Calculations on calcium tungsten oxide (I4_1/a) with PET-MAD-S 1.6 (machine-learned potential) yield a cell volume per atom of 13 A^3/atom. As measured, it has a volume of 13.04 Å³/atom (298 K, diffraction). With PET-OMAD-S (machine-learned potential), we obtain for MgCd2PbSSe3 (Pm) (remark: without LO-TO splitting) an ω_max(Γ) of 353 1/cm. Calculations on AuSr2As (Fm-3m) with PET-OMat-S (machine-learned potential) (remark: without LO-TO splitting) yield an ω_max(Γ) of 119 1/cm. With PBEsol, we obtain for GaTi3 (Cmcm) (with the lattice vectors of Ti3Si) (remark: doubtful: the average over energy may be far from the value at the Fermi level itself, and can even change the other way) an electronic DOS in a window of about ±0.2 eV centered on the Fermi energy of 0.904 states/eV per atom. With HSE06, we obtain for Au4Sc (I4/m) (uniaxial strain ∥ [110]: +0.8%) an electronic DOS in a window of about ±0.2 eV centered on the Fermi energy of 0.231 states/eV per atom, an elastic strain energy of 0.421 meV/atom and a σ_uniaxial (tensile > 0) of 0.940 GPa. Calculations on Bi2LaO4Br (P4/mmm) with r2SCAN+D3(BJ)-ATM (remark: without LO-TO splitting) yield an ω_max(Γ) of 515 1/cm. Calculations on Sr2Ca4TeSe5 (C2) (+3.38% shear strain between [100] and [010]) with GW (G0W0@r2SCAN) yield a computed minimum direct band gap of 4.171 eV. With PBEsol, we obtain for MoLi3O3F3 (R3) ((0001) biaxial strain, ε = +2%) a cell volume per atom of 11 A^3/atom. Calculations on Ba2Rh2Zn (R-3m) with HISS yield a lowest optical phonon frequency at Γ (imaginary shown as negative) of 24.47 1/cm. Calculations on YLiS2 (I4_1/amd) ((001) biaxial strain, ε = +0.8%) with mBEEF yield a cell volume per atom of 21 A^3/atom. Calculations on MgSrPCl (P3m1) with MS2 yield a cell volume per atom of 27 A^3/atom. Calculations on Hf2SiGeO8 (I-4m2) with SevenNet-0 (machine-learned potential) yield a lowest optical phonon frequency at Γ (imaginary shown as negative) of 109.7 1/cm. Calculations on Zn3MgO4 (P-43m) (under 8 GPa pressure) with PBEsol (remark: without LO-TO splitting) yield an ω_max(Γ) of 576 1/cm. Calculations on Sr2LuBiO6 (C2/m) with PBEsol (remark: without LO-TO splitting) yield an ω_max(Γ) of 660 1/cm. With WC, we obtain for NiWB2 (Pm) an electronic DOS in a window of about ±0.4 eV centered on the Fermi energy of 0.380 states/eV per atom. With HLE17, we obtain for Zr2SnS3Se3 (P3m1) a me* of 0.59 mₑ.